Calculated properties

cubic antiperovskite Ca3SnO, uniaxial strain ε = -3% along [111] | rev-vdW-DF2 (remark: without LO-TO splitting) | highest zone-center phonon frequency 344 cm-1
BaNb2O6 (barium metaniobate) in C2/m, uniaxial strain ε = -1.6% along [001] | HSE06 (remark: without LO-TO splitting) | highest zone-center phonon frequency 879 cm-1
Nb3Al5 in Cmmm | LDA | formation energy -0.31 eV/atom
MgCN2 in P63/mmc, at 3 GPa | PET-OMAD-S (machine-learned potential) | volume 10.5 Å³/atom
CdZn3O4 in P-4m2 | PBEsol | bulk modulus 135 GPa
HP1-silicon disulfide | MACE-MPA-0+D3(BJ) (machine-learned potential) | volume 23.2 Å³/atom; vs experiment: SiS2 (I-42d): volume 21.34 Å³/atom (diffraction)
ScZn2 in P6/mmm, -3% biaxial strain parallel to (0001), zero out-of-plane strain | PBEsol (remark: without LO-TO splitting) | highest zone-center phonon frequency 264 cm-1
NaBiTe2 in R-3m | PBEsol (remark: doubtful: it relaxed to a cell whose proportions differ from the given one's by over 8%) | static dielectric constant 38.8